| formula | symmetry | case | method | volume per atom [Å3/atom] | lab value |
|---|---|---|---|---|---|
| BiO2 (bismuth oxide) | C2/c | - | GGA-PBEsol | 14 | volume = 13.98 Å³/atom (diffraction) |
| In2HfN2 | R-3m | - | r2SCAN+D3(BJ) | 17 | - |
| MoGe2C3 | P3m1 | - | r²SCAN | 12 | - |
| 3C-AlN | - | - | r²SCAN | 10 | AlN (P63mc): volume = 10.43 Å³/atom (diffraction) |
| Mg2CdZnS4 (magnesium cadmium zinc sulfide) | I-42m | - | r²SCAN | 22 | - |
| Zr2InN (zirconium indium nitride) | P6_3/mmc | +0.75% uniaxial strain along [0001] | BEEF-vdW | 18 | - |
| Ti2Ru3RhAl2 intermetallic | I-4m2 | - | HSE | 14 | - |
| InGa3AsSb3 | Cm | at 6 GPa | r²SCAN | 21 | - |